DFT results

According to DFT (PBEsol), Ti$_2$TaSe$_2$Te$_4$ in P3m1 (remark: doubtful: it includes the strain energy of another functional's geometry) has a formation energy of -0.68 eV/atom. At the r2SCAN+rVV10 level, Ca$_2$MnSbO$_6$ in C2/m (remark: not the ground state) shows a m$_h$* (harmonic average over directions) of 1.407 m0 and a largest local magnetic moment (spin contribution) of 3.425 Bohr magnetons. According to DFT (r2SCAN), Y2MnZrS6 in R3 has an average electron effective mass of 1.50 m0. At the hybrid DFT (HSE06) level, rock-salt hafnium(III) nitride in Fm$\bar{3}$m shows a DOS within ~0.2 eV of E$_F$ of 0.265 states/eV per atom and a mean magnitude of the group velocity on the Fermi surface of 12.40 10⁵ m/s. At the SevenNet-l3i5+D3(BJ) (machine-learned potential) level, C$_{10}$H$_{14}$MgN$_4$O$_8$ in P$\bar{1}$ shows an average volume per atom of 9.1 Å^3/atom. Experimentally, C10H14MgN4O8 (P-1) has a volume of 9.69 Å³/atom (293 K, diffraction). At the OFR2 level, HfZr$_2$Rh$_3$ in Immm (biaxially strained by -1.5% in the (001) plane, cell otherwise fixed) shows a theoretical E$_g$ of 0.00 eV. According to DFT (r2SCAN), Co$_3$CuAl$_2$ in P3m1 (at 6 GPa) has a magnetic moment of 0.78 Bohr magnetons per atom. At the HSEsol level, MgLuNi$_4$ in F$\bar{4}$3m shows a theoretical E$_g$ of 0.00 eV. According to DFT (r2SCAN), Sn$_2$Si$_5$C$_6$Ge in R3m (at 2.5 GPa) has a relative change in volume ΔV/V$_0$ of -1.546 %. At the r2SCAN+rVV10 level, VMnIrNi in Pmmm (remark: doubtful; without LO-TO splitting) shows a highest Γ-point phonon frequency of 286 cm^-1. According to DFT (r2SCAN), IrCo$_2$RuSi$_4$ in Pmmm has a DOS within ~0.2 eV of E$_F$ of 0.379 states/eV per atom. At the AM05 level, Zr$_4$NiSi$_4$ in C2/m (remark: doubtful: it includes the strain energy of another functional's geometry) shows a formation energy of -1.03 eV/atom.